Computed values

Formula	Space group	System	Functional	Remark	Maximum zone-center phonon frequency (no LO-TO splitting) [cm⁻¹]	measured
ε-iron monosilicide	P2_13, #198	+2.4% uniaxial strain parallel to [001]	DFT-PBEsol	without LO-TO splitting	475	unstrained FeSi (cubic B20, P213): highest zone-centre phonon 454 cm⁻¹ (single crystal, 4 K, far-infrared reflectivity)
Ba2InNbO6	P4/mmm	+3% biaxial strain in the (001) plane	DFT-PBEsol	without LO-TO splitting	772	-
sodium aluminum molybdate (NaAlMo2O8)	P2, #3	-	DFT-PBE	without LO-TO splitting	869	-
Ba3CdF8	Pm-3m, #221	-	PBE+D3	without LO-TO splitting	338	-
ordered KTa0.5Nb0.5O3	Fm-3m, #225	-	DFT-r2SCAN	without LO-TO splitting	911	-
K2NiF4-type La2CoO4	-	-	CHGNet 0.3.0 (machine-learned potential)	without LO-TO splitting	408	-
Heusler Ni2ZnGe	-	under 6 GPa	DFT-r2SCAN	without LO-TO splitting	235	-
ZnSnCTe	I212121	-	PET-OMat-S (machine-learned potential)	without LO-TO splitting	528	-
HfSc3N4	Pm-3m, #221	-	DFT-PBE	without LO-TO splitting	525	-
ordered Hg0.5Zn0.5S	P3m1, #156	-	DFT (LDA)	without LO-TO splitting	344	-
TiNb2N3	C2/m, #12	-	SevenNet-l3i5 (machine-learned potential)	without LO-TO splitting	553	-
fluorite calcium fluoride	-	+0.5% uniaxial strain parallel to [001]	PBE+D3(BJ)	without LO-TO splitting	320	unstrained CaF2 (fluorite, Fm-3m): highest zone-centre phonon 320 cm⁻¹ (Raman spectroscopy)
TaSbO5	Cmcm	-	PET-MAD-S 1.6 (machine-learned potential)	without LO-TO splitting	1036	-
Cd2HgF6	P-3m1, #164	-	SevenNet-l3i5 (machine-learned potential)	without LO-TO splitting	345	-
trigonal tellurium	-	-	rSCAN	without LO-TO splitting	141	highest zone-centre phonon 142 cm⁻¹ (Raman)
ZnTe	F-43m	-	DFT-PBEsol	without LO-TO splitting	182	highest zone-centre phonon 177 cm⁻¹ (zinc blende, single crystal, 300 K, off-resonance Raman)
In3PAsSb	Imm2, #44	-	DFT-PBEsol	without LO-TO splitting	284	-
titanium aluminide (TiAl)	P-6m2, #187	(11-20) in-plane biaxial strain of -0.8%	DFT-PBE	without LO-TO splitting	343	-
Na2Cd3Se4	P-43m, #215	-	PET-OMat-S (machine-learned potential)	without LO-TO splitting	249	-
MoS2	-	sheet	PET-OMAD-S (machine-learned potential)	without LO-TO splitting	461	-
WMo	R-3m	at 3 GPa	DFT-PBEsol	without LO-TO splitting	235	-
YPtBi	F-43m	+0.8% uniaxial strain along [001]	MACE-MPA-0+D3(BJ) (machine-learned potential)	without LO-TO splitting	157	-
HfWTi2Si4	Pm, #6	-	PET-MAD-S 1.6 (machine-learned potential)	without LO-TO splitting	454	-
LaAgZnAs2	P3m1, #156	under +3.6% shear between [1-100] and [0001]	MACE-MPA-0 (machine-learned potential)	without LO-TO splitting	178	-